DFT results

Co<sub>2</sub>AlSi<sub>2</sub> (P-3m1), Li<sub>Al</sub> defect, 16.7% Li substitution; PBEsol; average DOS within approximately ±0.4 eV of the Fermi level 0.422 states/eV per atom
Zn3Ta2O8 (C2/c), Sn substituting for Ta, 1 in 4; r2SCAN; cell length a 8.882 Å; b-axis length 8.435 Å; length of lattice vector c 9.557 Å; average nearest-neighbor distance at the 6-coordinate dopant site 2.057 Å; atomic volume change ΔΩ/Ω<sub>0</sub> 0.541 %
Li<sub>2</sub>TeI<sub>6</sub>, neutral Li<sub>Te</sub> defect in a sheet, 63-atom host supercell; mBEEF; electron work function 6.54 eV
Sc4CNSe2 (P2/m); r2SCAN; volume per atom 15.9 Å3/atom
ferroelectric KH<sub>2</sub>PO<sub>4</sub>, Ge<sub>P</sub> defect, substituted fraction x = 1/4; HSE06; calculated largest gap near E<sub>F</sub> 4.301 eV; calculated E<sub>gap</sub> (HOMO-LUMO) 2.158 eV; total spin magnetic moment of the cell 1 μB; maximum spin magnetic moment on a single atom 0.405 μB [experimental value: undoped KH2PO4 (tetragonal paraelectric, I-42d): band gap 7.6 eV]
Sc2Pt3CuSi4 (P-4m2), neutral Si interstitial, 40-atom cell; HSE06; average DOS within approximately ±0.4 eV of the Fermi level 0.281 states/eV per atom
Rh<sub>4</sub>Co<sub>5</sub> (I4/mmm), Zn<sub>Co</sub> defect (next to 8 Co and 4 Rh), substituted fraction x = 1/15; PET-OMat-S (machine-learned potential); substitutional energy -0.26 eV
CoPtPdCu (P4mm), Ni<sub>Co</sub> defect, substituted fraction x = 1/8; SOGGA11 (remark: doubtful); total spin magnetic moment of the cell 18.68 μB
Pd<sub>3</sub>Ag<sub>2</sub>Sn (Cmmm), (010)-oriented surface, 18.4 Å slab; r2SCAN+SOC; surface energy γ 1.25 J/m^2
In3GaSe4 (Cm), sheet, 2 layers; r2SCAN+D3(BJ); cleavage energy 0.27 J/m^2
SbSeCl, S<sub>Se</sub> defect in a sheet, substituted fraction x = 1/10; r2SCAN; IP 6.19 eV
Y<sub>2</sub>Si<sub>2</sub>O<sub>7</sub> (P2<sub>1</sub>/m), Cr<sub>Si</sub> defect (site 2 of 2), substituted fraction x = 1/8; DD-r2SCANH; calculated largest gap near E<sub>F</sub> 6.414 eV; calculated E<sub>gap</sub> (HOMO-LUMO) 6.414 eV; total spin magnetic moment of the cell 2 μB; maximum spin magnetic moment on a single atom 1.672 μB
La<sub>6</sub>GeSe<sub>5</sub> (C2/m), S<sub>Se</sub> defect (site 3 of 3), substituted fraction x = 1/15; HSE06; average DOS within approximately ±0.4 eV of the Fermi level 0.386 states/eV per atom
Ir<sub>8</sub>Rh (I4/mmm), (100)-oriented surface, 16.2 Å slab; r2SCAN+SOC; average DOS within approximately ±0.2 eV of the Fermi level 1.100 states/eV per atom
Ba<sub>4</sub>CuAgO<sub>8</sub> (Cmmm); PBEsol+DMFT; largest long-lived d-shell local moment in the paramagnetic state 0.050 μB; largest instantaneous d-electron local moment 0.863 μB; mass enhancement m*/m 1.061
Cu<sub>2</sub>CdO<sub>4</sub> (I4<sub>1</sub>/a), In<sub>Cd</sub> defect, substituted fraction x = 1/4; HSE06 (remark: doubtful: it includes the strain energy of another functional's geometry); substitutional energy -1.36 eV
L12 FePt3 (Pm-3m), Hf substituting for Pt, 1 in 24; HSE06 (remark: not the ground state); average DOS within approximately ±0.4 eV of the Fermi level 0.380 states/eV per atom; near-E<sub>F</sub> spin polarization -9.74 %; maximum spin magnetic moment on a single atom 3.815 μB
TiNi<sub>6</sub>Zn (P4/mmm); PBEsol+DMFT; largest long-lived d-shell local moment in the paramagnetic state 0.157 μB; largest instantaneous d-electron local moment 1.617 μB
Cr<sub>3</sub>C<sub>2</sub> (Cmcm), (110)-oriented surface, 8.0 Å slab; HSE06; calculated energy gap 0.00 eV [experimental value: bulk Cr3C2 (Pnma): band gap 0 eV (metallic, no gap)]
In<sub>3</sub>GaAl<sub>3</sub>N<sub>7</sub> (R3m), neutral V<sub>Al</sub> defect (site 2 of 3), 42-atom host supercell; r2SCAN; average outward displacement of the defect's nearest neighbors 0.418 Å; greatest distance moved by any host atom 0.478 Å
ZnHgGeTe<sub>4</sub> (C2); HSE06 (remark: doubtful: it includes the strain energy of another functional's geometry); Hg<sub>2</sub>GeTe<sub>4</sub>–Zn<sub>2</sub>GeTe<sub>4</sub> mixing energy (I-4 endmembers as reference) 11.81 meV/atom
CuNO<sub>3</sub> (R-3c), Si<sub>N</sub> defect, substituted fraction x = 1/8; PBEsol; substitutional energy -5.62 eV
Cu2HfSe3 (P21/m), sheet, 1 layer; LDA; EA 4.69 eV
TaIrZn<sub>2</sub> (I-4m2), (100)-oriented surface, 10.4 Å slab; PET-OMat-S (machine-learned potential); surface energy γ 1.73 J/m^2